Simulation summary

Formula  Symmetry  System  Theory  Result  measured
tetragonal Er$_4$Co$_3$Ga$_{16}$  No. 123  -  GGA-PBE  length of lattice vector a 6.006 Å; cell parameter along the c axis 11.06 Å  -
TaPt3S6Se2  P2/m  +2% biaxial strain in the (100) plane  PBE+D3(BJ)  length of lattice vector a 5.090 Å; unit-cell edge length b 3.633 Å; cell parameter along the c axis 12.45 Å; density ρ 8.056 g/cc; average nearest-neighbor distance 2.441 Å; minimum first-shell distance around Pt 2.395 Å  -
MgCd2Te3  I-4m2  -  GGA-PBE  length of lattice vector a 4.666 Å; cell parameter along the c axis 19.65 Å; density ρ 4.906 g/cc; average nearest-neighbor distance 2.841 Å  -
MnFe2  P-3m1  -3% biaxial strain in the (0001) plane  DFT-LDA  length of lattice vector a 2.329 Å; cell parameter along the c axis 5.973 Å; density ρ 9.864 g/cc; average nearest-neighbor distance 2.329 Å; minimum first-shell distance around Mn 2.329 Å; longest Mn bond length in the first coordination shell 2.403 Å  -
monoclinic ScInN$_2$  No. 6  ε_[100] = +1.5%, uniaxial  GGA-PBEsol  length of lattice vector a 5.685 Å; unit-cell edge length b 3.230 Å; cell parameter along the c axis 7.832 Å; density ρ 6.505 g/cc; average nearest-neighbor distance 2.257 Å; minimum first-shell distance around N 2.225 Å  -
Sr2HfRuO6  I4/m  -  GGA-PBE  length of lattice vector a 5.687 Å; cell parameter along the c axis 8.127 Å; density ρ 6.960 g/cc; average nearest-neighbor distance 2.137 Å  -
tetragonal BaPbSn$_2$O$_6$  No. 123  ε_[001] = -0.5%, uniaxial  r²SCAN  length of lattice vector a 4.114 Å; cell parameter along the c axis 8.170 Å; density ρ 8.139 g/cc; average nearest-neighbor distance 2.215 Å; minimum first-shell distance around O 2.023 Å; longest O bond length in the first coordination shell 2.062 Å  -
tetragonal Pb$_2$AlNbO$_6$  No. 123  -  GGA-PBE  length of lattice vector a 3.986 Å; cell parameter along the c axis 7.899 Å; density ρ 8.338 g/cc; average nearest-neighbor distance 2.108 Å  -
orthorhombic CsCu$_2$Cl$_3$  No. 63  -0.8% equibiaxial strain in (001)  r²SCAN  length of lattice vector a 9.731 Å; unit-cell edge length b 12.11 Å; cell parameter along the c axis 5.300 Å; density ρ 3.896 g/cc; average nearest-neighbor distance 2.507 Å; minimum first-shell distance around Cs 3.494 Å  CsCu2Cl3 (Cmcm): a = 9.49, b = 11.88, c = 5.61 Å (diffraction, on the paper's own axes)
Mo2ReS6  Cm  -4.5% biaxial strain in the (001) plane  PBE+D3(BJ)  length of lattice vector a 15.59 Å; unit-cell edge length b 2.991 Å; cell parameter along the c axis 6.399 Å; density ρ 6.593 g/cc; average nearest-neighbor distance 2.380 Å; minimum first-shell distance around Mo 2.383 Å  -
Ga3AlN4  Cm  -  GGA-PBE  length of lattice vector a 11.77 Å; unit-cell edge length b 3.195 Å; cell parameter along the c axis 5.532 Å; density ρ 5.285 g/cc; average nearest-neighbor distance 1.936 Å; conventional unit-cell parameter β 118.0 deg  -
tetragonal BaTi$_2$HfO$_6$  No. 123  at 16 GPa  r²SCAN  length of lattice vector a 3.830 Å; cell parameter along the c axis 7.520 Å; density ρ 7.640 g/cc; average nearest-neighbor distance 2.030 Å; minimum first-shell distance around O 1.815 Å; longest O bond length in the first coordination shell 1.945 Å  -
trigonal In$_3$P$_2$As  No. 156  -  r²SCAN  length of lattice vector a 4.223 Å; cell parameter along the c axis 10.35 Å; density ρ 5.003 g/cc; average nearest-neighbor distance 2.570 Å; minimum first-shell distance around In 2.557 Å; longest In bond length in the first coordination shell 2.639 Å  -
cubic CsRbTeI$_6$  No. 216  -  GGA-PBEsol  length of lattice vector a 11.56 Å; density ρ 4.757 g/cc; average nearest-neighbor distance 3.187 Å; minimum first-shell distance around Te 2.930 Å; longest Te bond length in the first coordination shell 2.930 Å  -
HfZrN2  P-6m2  -1% biaxial strain in the (0001) plane  GGA-PBEsol  length of lattice vector a 3.110 Å; cell parameter along the c axis 5.440 Å; density ρ 10.85 g/cc; average nearest-neighbor distance 2.246 Å; minimum first-shell distance around Zr 2.267 Å; longest Zr bond length in the first coordination shell 2.267 Å  -
RuCoSi2Sb2  R3m  -0.5% biaxial strain in the (0001) plane  GGA-PBEsol  length of lattice vector a 4.139 Å; cell parameter along the c axis 20.74 Å; density ρ 7.442 g/cc; average nearest-neighbor distance 2.520 Å; minimum first-shell distance around Co 2.489 Å; longest Co bond length in the first coordination shell 2.559 Å  -
2H-carborundum  -  ε_[0001] = -1%, uniaxial  GGA-PBE  length of lattice vector a 3.094 Å; cell parameter along the c axis 5.023 Å; density ρ 3.197 g/cc; average nearest-neighbor distance 1.890 Å; minimum first-shell distance around C 1.890 Å; longest C bond length in the first coordination shell 1.894 Å  unstrained SiC (2H wurtzite, P63mc): a = 3.079, c = 5.053 Å (single crystal, X-ray diffraction); unstrained SiC (2H, P63mc): density = 3.2187 g/cm³ (298 K, from lattice parameters)
monoclinic TaW$_2$MoP$_4$  No. 8  +1.6% equibiaxial strain in (001)  GGA-PBEsol  length of lattice vector a 14.27 Å; unit-cell edge length b 3.272 Å; cell parameter along the c axis 5.558 Å; density ρ 10.76 g/cc; average nearest-neighbor distance 2.453 Å; minimum first-shell distance around W 2.431 Å  -
rhombohedral InBNSb  No. 160  ε_[11-20] = +0.75%, uniaxial  GGA-PBEsol  length of lattice vector a 3.616 Å; cell parameter along the c axis 18.08 Å; density ρ 6.327 g/cc; average nearest-neighbor distance 1.886 Å; minimum first-shell distance around N 1.514 Å; longest N bond length in the first coordination shell 1.514 Å  -
tetragonal AgIn$_2$Ge$_2$  No. 141  -  GGA-PBE  length of lattice vector a 4.908 Å; cell parameter along the c axis 19.83 Å; density ρ 6.713 g/cc; average nearest-neighbor distance 2.826 Å  -
trigonal dititanium carbide  No. 166  -0.5% equibiaxial strain in (10-10)  GGA-PBEsol  length of lattice vector a 3.057 Å; cell parameter along the c axis 14.23 Å; density ρ 4.680 g/cc; average nearest-neighbor distance 2.093 Å; minimum first-shell distance around Ti 2.093 Å; longest Ti bond length in the first coordination shell 2.100 Å  -
ScGaAlN3  I4mm  -  GGA-PBE  length of lattice vector a 3.079 Å; cell parameter along the c axis 12.73 Å; density ρ 5.055 g/cc; average nearest-neighbor distance 2.043 Å  -
trigonal CaMn$_2$PAs  No. 156  at 4 GPa  GGA-PBE  length of lattice vector a 3.992 Å; cell parameter along the c axis 6.712 Å; density ρ 4.586 g/cc; average nearest-neighbor distance 2.456 Å; ΔV/V -6.374 %  -
InGaPAs  P3m1  -2% uniaxial strain along [0001]  GGA-PBEsol  length of lattice vector a 4.082 Å; cell parameter along the c axis 19.75 Å; density ρ 5.077 g/cc; average nearest-neighbor distance 2.439 Å; minimum first-shell distance around In 2.509 Å; longest In bond length in the first coordination shell 2.608 Å  -
monoclinic CaTiSiO$_5$ (calcium titanosilicate)  No. 15  +3% equibiaxial strain in (100)  GGA-PBEsol  length of lattice vector a 6.551 Å; unit-cell edge length b 8.963 Å; cell parameter along the c axis 7.264 Å; density ρ 3.365 g/cc; average nearest-neighbor distance 1.806 Å; minimum first-shell distance around O 1.656 Å  unstrained CaTiSiO5 (titanite, C2/c): density = 3.5 g/cm³
clausthalite (lead(II) selenide)  -  +1% equibiaxial strain in (111)  GGA-PBE  length of lattice vector a 6.239 Å; density ρ 7.829 g/cc; average nearest-neighbor distance 3.119 Å; minimum first-shell distance around Se 3.119 Å; longest Se bond length in the first coordination shell 3.119 Å; out-of-plane strain ε$_⊥$ for the (111) orientation -1.009 %  unstrained PbSe (NaCl type, Fm-3m): a = 6.15 Å; unstrained PbSe (cubic, Fm-3m): density = 8.15 g/cm³
orthorhombic Zr$_3$Ni$_5$Si$_8$  No. 25  at 2 GPa  GGA-PBE  length of lattice vector a 3.863 Å; unit-cell edge length b 6.882 Å; cell parameter along the c axis 8.359 Å; density ρ 5.917 g/cc; average nearest-neighbor distance 2.449 Å; d$_{avg}$ (Ni site to first-shell neighbours) 2.592 Å  -
tetragonal Sr$_2$TiIrS$_6$  No. 87  at 1.5 GPa  GGA-PBE  length of lattice vector a 6.255 Å; cell parameter along the c axis 10.49 Å; density ρ 4.918 g/cc; average nearest-neighbor distance 2.499 Å; minimum first-shell distance around Ir 2.349 Å; longest Ir bond length in the first coordination shell 2.508 Å  -
hexagonal KAs$_4$O$_6$I  No. 191  +0.5% equibiaxial strain in (0001)  GGA-PBE  length of lattice vector a 5.393 Å; cell parameter along the c axis 9.565 Å; density ρ 3.871 g/cc; average nearest-neighbor distance 2.116 Å; minimum first-shell distance around As 1.846 Å; longest As bond length in the first coordination shell 1.846 Å  unstrained KAs4O6I (P6/mmm): a = 5.27, c = 9.157 Å (diffraction)
orthorhombic SrMgNi  No. 62  -  GGA-PBE  length of lattice vector a 7.537 Å; unit-cell edge length b 4.326 Å; cell parameter along the c axis 8.751 Å  -
BaCaF2Cl2  P4mm  +1.6% uniaxial strain along [001]  DFT-LDA  length of lattice vector a 4.015 Å; cell parameter along the c axis 6.997 Å; density ρ 4.215 g/cc; average nearest-neighbor distance 2.604 Å; minimum first-shell distance around F 2.349 Å; longest F bond length in the first coordination shell 3.027 Å  -
trigonal Na$_2$SeO$_3$ (disodium selenite)  No. 150  +2.25% equibiaxial strain in (0001)  GGA-PBEsol  length of lattice vector a 5.718 Å; cell parameter along the c axis 6.250 Å; density ρ 3.246 g/cc; average nearest-neighbor distance 1.966 Å; minimum first-shell distance around Na 2.402 Å; longest Na bond length in the first coordination shell 2.519 Å  unstrained Na2SeO3 (monoclinic, P21/c): density = 3.4 g/cm³